First-principles data

Task: estimate the WC result for La4Mn3FeSi4 (Pmm2).
Answer: magnetic moment 0.45 μ_B/atom

Q: What does DFT-PBE give for CdZn5S5Se (P3m1) (-0.8% biaxial strain in the (10-10) plane)?
A: The volume is 21.5 A^3/atom.

Q: What does DFT (LDA) give for In2ScAlO4 (P-3m1)?
A: The calculated bandgap energy is 0.00 eV.

Q: What does DFT (LDA) give for CoNi2Sn6 (I4/mmm) ((001) plane strained biaxially by -2.4%)?
A: The volume is 18.7 A^3/atom.

Task: estimate the CHGNet 0.3.0 (machine-learned potential) result for TiVSi4 (P2/c) (+1% [100] uniaxial strain).
Answer: E_strained − E_unstrained 0.238 meV per atom and uniaxial stress (tension positive) 0.589 GPa

Task: estimate the MACE-MPA-0 (machine-learned potential) result for MgZr2O5 (Cmcm) ((001) plane strained biaxially by +0.75%).
Answer: E_strained − E_unstrained 1.395 meV per atom and mean in-plane stress σ∥ (positive = tensile) 2.093 GPa

Task: estimate the DFT-r2SCAN result for In3AlB2N6 (Cm) (in the Ga3AlB2N6 lattice) (remark: doubtful).
Answer: directional harmonic mean hole mass ⟨1/mh*⟩⁻¹ 0.695 m₀

Task: estimate the DFT-PBEsol result for ZnGaPS (R3m) (-0.5% biaxial strain in the (0001) plane).
Answer: ε(0) 10.8

Task: estimate the rigid-ion Morse (force field) result for α-Al2O3 (R-3c) (under biaxial strain of -3.6% in the (0001) plane, other dimensions fixed).
Answer: E_strained − E_unstrained 50.42 meV per atom and mean in-plane stress σ∥ (positive = tensile) -29.12 GPa

In the lab, unstrained Cs2PtI6 (Fm-3m) shows an optical gap of 1.3 eV (powder, UV-vis-NIR with integrating sphere).
Q: What does HSE06@PBE give for Cs2PtI6 (Fm-3m) (+2.4% biaxial strain in the (111) plane, other dimensions held)?
A: The calculated lowest direct band-gap energy E_dir is 1.421 eV.

Task: estimate the revPBE+D3(BJ) result for GeSi3C3Sn (P3m1) (+1% axial strain along [1-100] at fixed cross-section).
Answer: density of states within about 0.2 eV of the Fermi energy 0.159 states/eV per atom

Task: estimate the DFT-PBEsol result for Nb5CN4 (P-6m2) (P = 6 GPa).
Answer: volume 10.6 A^3/atom

Task: estimate the DFT-PBE result for CaLaCu4Ge4 (C2/m).
Answer: a-axis length 11.10 Å, cell length b 4.204 Å, lattice parameter c 8.383 Å, D_calc 6.626 g/cc, average nearest-neighbor distance 2.611 Å and angle between the a and c axes of the conventional cell 112.0 deg

Q: What does PET-OMat-S (machine-learned potential) give for HfVS4 (Pc) (remark: without LO-TO splitting)?
A: The maximum zone-center phonon frequency (no LO-TO splitting) is 365 1/cm.

Q: What does EAM (force field) give for W7Mo (P-4m2) (-0.8% uniaxial strain along [001])?
A: The volume is 16.5 A^3/atom.

Q: What does mBJ give for Zn4GeSi3N8 (P-4) ((110) plane strained biaxially by -0.8%)?
A: The calculated lowest direct band-gap energy E_dir is 4.049 eV.

Task: estimate the DFT-PBEsol result for chalcopyrite MgSiAs2 (I-42d).
Answer: arithmetic mean of the Voigt and Reuss shear moduli 27.00 GPa, aggregate Young's modulus Y (VRH) 70.82 GPa, elastic stiffness constant C11 99.38 GPa, elastic stiffness constant C12 45.88 GPa and elastic stiffness constant C13 53.18 GPa

Q: What does DFT-PBE give for Ti4C3N (R-3m) ((0001) plane strained biaxially by -2.25%)?
A: The out-of-plane strain ε⊥ for the (0001) orientation is 1.160 %.

Task: estimate the PBE+D3(BJ) result for In3GaSe3S (P3m1) (remark: without LO-TO splitting).
Answer: maximum zone-center phonon frequency (no LO-TO splitting) 275 1/cm

In experiments on Pd (Fm-3m), a = 3.89 Å (fcc, 298 K) and the density is 12 g/cm³ (cubic, 293 K).
Task: estimate the DFT-PBEsol result for fcc Pd.
Answer: a-axis length 3.873 Å, D_calc 12.17 g/cc and average nearest-neighbor distance 2.738 Å

In experiments on InSe (P-6m2), the band gap is 1.31 eV (4 K, near-band-edge photoluminescence peak).
Q: What does PBE+D3(BJ) give for ε-InSe (P-6m2)?
A: The calculated bandgap energy is 0.28 eV.

In the lab, Al0.5In0.5P (alloy, F-43m) shows a smallest direct gap of 2.69 eV (film, 5 K).
Q: What does DFT-r2SCAN give for InAlP2 (R3m) (+2.4% axial strain along [11-20] at fixed cross-section)?
A: The calculated bandgap energy is 1.50 eV.

Task: estimate the rev-vdW-DF2 result for CuFeSeTe (Pmm2).
Answer: a-axis length 3.883 Å, cell length b 3.885 Å, lattice parameter c 5.707 Å, D_calc 6.287 g/cc, average nearest-neighbor distance 2.460 Å and minimum distance from Se to its nearest neighbors 2.417 Å

Q: What does rev-vdW-DF2 give for W4SeTe7 (P3m1)?
A: The enthalpy of formation is -0.10 eV/atom.